First-principles data

Compound, Symmetry, System, Method, Remark, Result, lab value
MgGaTlSe2Te2, C2, -, hybrid DFT (HSE06), -, a 8.401 Å; lattice constant b 12.00 Å; unit-cell edge length c 5.945 Å; mass density 5.433 g/cc; mean nearest-neighbour distance 2.558 Å; lattice angle β of the conventional cell 133.5 degrees, -
GaAlB2As4, Amm2, -, hybrid DFT (HSE06), -, a 3.652 Å; lattice constant b 7.300 Å; unit-cell edge length c 10.79 Å; mass density 4.825 g/cc; mean nearest-neighbour distance 2.214 Å, -
zirconium germanate, Cmmm, -0.75% isotropic strain within the (010) plane, DFT (r2SCAN), -, a 6.480 Å; lattice constant b 6.692 Å; unit-cell edge length c 3.043 Å; mass density 5.734 g/cc; mean nearest-neighbour distance 1.925 Å; shortest O–X distance (X in the first shell) 1.864 Å, -
SnSiGe2, P3m1, -, DFT (r2SCAN), -, a 4.108 Å; unit-cell edge length c 6.818 Å; mass density 4.866 g/cc; mean nearest-neighbour distance 2.499 Å; shortest Si–X distance (X in the first shell) 2.485 Å; longest Si bond length in the first coordination shell 2.609 Å, -
Y3InN, Pm-3m, -, DFT (r2SCAN), -, a 4.810 Å; mass density 5.902 g/cc; mean nearest-neighbour distance 2.604 Å; shortest Y–X distance (X in the first shell) 2.405 Å; longest Y bond length in the first coordination shell 2.405 Å, -
CaAl2Te4, Cccm, -, DFT (r2SCAN), -, a 6.756 Å; lattice constant b 11.55 Å; unit-cell edge length c 11.56 Å; mass density 4.451 g/cc; mean nearest-neighbour distance 2.738 Å; Al–neighbour distance averaged over the 4 closest atoms 2.635 Å, -
SnPtS2Se2, P-3m1, +2% isotropic strain within the (0001) plane, r²SCAN+D3(BJ), -, a 3.760 Å; unit-cell edge length c 11.10 Å; mass density 6.546 g/cc; mean nearest-neighbour distance 2.560 Å; shortest Pt–X distance (X in the first shell) 2.520 Å; longest Pt bond length in the first coordination shell 2.520 Å, -
Mg2AsP3, C2, -, hybrid DFT (HSE06), -, a 9.016 Å; lattice constant b 7.597 Å; unit-cell edge length c 4.434 Å; mass density 2.709 g/cc; mean nearest-neighbour distance 2.353 Å; lattice angle β of the conventional cell 119.1 degrees, -
In2Ga3BAs6, Pmm2, -, DFT (r2SCAN), -, a 3.978 Å; lattice constant b 3.978 Å; unit-cell edge length c 17.36 Å; mass density 5.436 g/cc; mean nearest-neighbour distance 2.434 Å, -
Pd2Te2SeS, Pm, -, DFT (r2SCAN), -, a 5.001 Å; lattice constant b 3.881 Å; unit-cell edge length c 6.713 Å; mass density 7.381 g/cc; mean nearest-neighbour distance 2.560 Å; lattice angle β of the conventional cell 90.19 degrees, -
scheelite-type hafnium silicate, I41/a, -, DFT (r2SCAN), -, a 4.720 Å; unit-cell edge length c 10.46 Å; mass density 7.712 g/cc; mean nearest-neighbour distance 1.730 Å; shortest Si–X distance (X in the first shell) 1.649 Å; longest Si bond length in the first coordination shell 1.649 Å, "a = 4.719, c = 10.433 Å (scheelite type), density 7.76 g/cm³ (scheelite type)"
niobium disilicide, Cmcm, -, DFT (r2SCAN), -, a 3.542 Å; lattice constant b 14.26 Å; unit-cell edge length c 3.568 Å; mass density 5.496 g/cc; mean nearest-neighbour distance 2.516 Å, "NbSi2 (CrSi2 type, P6222): density 5.65 g/cm³ (from lattice parameters)"
FrKBr2, R-3m, -, DFT (r2SCAN), -, a 4.925 Å; unit-cell edge length c 24.82 Å; mass density 4.032 g/cc; mean nearest-neighbour distance 3.442 Å; Fr–neighbour distance averaged over the 6 closest atoms 3.684 Å, -
ScAuS2, R-3m, -, hybrid DFT (HSE06), -, a 3.821 Å; unit-cell edge length c 21.84 Å; mass density 5.523 g/cc; mean nearest-neighbour distance 2.365 Å; d_min(Au–any atom) 2.291 Å, -
CaSc2HfO6, R-3, -, DFT (r2SCAN), -, a 5.443 Å; unit-cell edge length c 16.33 Å; mass density 4.810 g/cc; mean nearest-neighbour distance 2.090 Å, -
InGa6P7, R3m, under an applied pressure of 4 GPa, DFT (r2SCAN), -, a 3.841 Å; unit-cell edge length c 66.11 Å; mass density 4.422 g/cc; mean nearest-neighbour distance 2.336 Å; shortest Ga–X distance (X in the first shell) 2.314 Å; longest Ga bond length in the first coordination shell 2.344 Å, -
Ca10CuAg, I4/mmm, +2.4% biaxial strain in the (110) plane, DFT (r2SCAN), -, a 5.358 Å; unit-cell edge length c 31.36 Å; mass density 2.112 g/cc; mean nearest-neighbour distance 3.460 Å; shortest Ag–X distance (X in the first shell) 3.198 Å; longest Ag bond length in the first coordination shell 3.198 Å, -
Sr6Bi3IBr2, C2/m, +3% isotropic strain within the (001) plane, hybrid DFT (HSE06), -, a 8.717 Å; lattice constant b 15.09 Å; unit-cell edge length c 7.957 Å; mass density 4.907 g/cc; mean nearest-neighbour distance 3.372 Å; shortest Sr–X distance (X in the first shell) 3.300 Å, -
TiRuAl2, F-43m, -, DFT (r2SCAN), -, a 6.117 Å; mass density 5.887 g/cc; mean nearest-neighbour distance 2.649 Å; shortest Ru–X distance (X in the first shell) 2.649 Å; longest Ru bond length in the first coordination shell 2.649 Å, -
Al3B2P3As2, R3m, +0.75% isotropic strain within the (0001) plane, hybrid DFT (HSE06), -, a 3.686 Å; unit-cell edge length c 45.69 Å; mass density 3.200 g/cc; mean nearest-neighbour distance 2.185 Å; shortest As–X distance (X in the first shell) 2.075 Å; longest As bond length in the first coordination shell 2.467 Å, -
NaLuPoTe, R-3m, -, DFT (PBEsol), -, a 4.341 Å; unit-cell edge length c 45.38 Å; mass density 7.191 g/cc; mean nearest-neighbour distance 3.087 Å, -
Y4HfZrN6, C2/m, -2.4% isotropic strain within the (001) plane, DFT (r2SCAN), -, a 5.689 Å; lattice constant b 9.900 Å; unit-cell edge length c 5.880 Å; mass density 7.530 g/cc; mean nearest-neighbour distance 2.304 Å; shortest N–X distance (X in the first shell) 2.257 Å, -
1T-hafnium disulfide, -, under an applied pressure of 6 GPa, r²SCAN+D3(BJ), -, a 3.542 Å; unit-cell edge length c 5.461 Å; mass density 6.791 g/cc; mean nearest-neighbour distance 2.504 Å; shortest S–X distance (X in the first shell) 2.504 Å; longest S bond length in the first coordination shell 2.504 Å, "HfS2 (1T layered, P-3m1) at ambient pressure: a = 3.63, c = 5.86 Å; HfS2 (hexagonal, P-3m1) at ambient pressure: density 6.03 g/cm³ (theoretical density)"
TmZn2, Imma, -, DFT (PBEsol), -, a 4.424 Å; lattice constant b 7.022 Å; unit-cell edge length c 7.369 Å; mass density 8.696 g/cc; mean nearest-neighbour distance 2.704 Å, "a = 4.433, b = 6.949, c = 7.597 Å (diffraction, on the paper's own axes)"
TiNb2CN2, I4mm, -, DFT (r2SCAN), -, a 3.100 Å; unit-cell edge length c 13.18 Å; mass density 7.176 g/cc; mean nearest-neighbour distance 2.144 Å, -
Rb2LiIrI6, P-3m1, under an applied pressure of 1 GPa, hybrid DFT (HSE06), -, a 7.845 Å; unit-cell edge length c 6.875 Å; mass density 5.129 g/cc; mean nearest-neighbour distance 2.923 Å; shortest Rb–X distance (X in the first shell) 3.806 Å; longest Rb bond length in the first coordination shell 3.925 Å, -
Ti2ZnN, P63/mmc, +2% isotropic strain within the (0001) plane, DFT (r2SCAN), -, a 3.064 Å; unit-cell edge length c 13.18 Å; mass density 5.426 g/cc; mean nearest-neighbour distance 2.268 Å; shortest N–X distance (X in the first shell) 2.086 Å; longest N bond length in the first coordination shell 2.086 Å, -
Al6PAs5, C222, -0.75% isotropic strain within the (001) plane, DFT (r2SCAN), -, a 5.600 Å; lattice constant b 16.80 Å; unit-cell edge length c 5.682 Å; mass density 3.527 g/cc; mean nearest-neighbour distance 2.420 Å; shortest Al–X distance (X in the first shell) 2.385 Å, -
SrMg2Ag3, P6/mmm, -, DFT (r2SCAN), -, a 5.965 Å; unit-cell edge length c 4.436 Å; mass density 5.585 g/cc; mean nearest-neighbour distance 2.914 Å; Sr–neighbour distance averaged over the 18 closest atoms 3.626 Å, -
PbTi2O5, Pmmn, -, DFT (r2SCAN), -, a 3.744 Å; lattice constant b 11.59 Å; unit-cell edge length c 5.072 Å; mass density 5.781 g/cc; mean nearest-neighbour distance 1.907 Å; shortest Ti–X distance (X in the first shell) 1.704 Å, -
BaNiSe3, P63/mmc, -, DFT (PBEsol), doubtful, a 6.563 Å, -
W3Se2Te4, P3m1, -, r²SCAN+rVV10, -, a 3.451 Å; unit-cell edge length c 21.48 Å; mass density 9.140 g/cc; mean nearest-neighbour distance 2.660 Å, -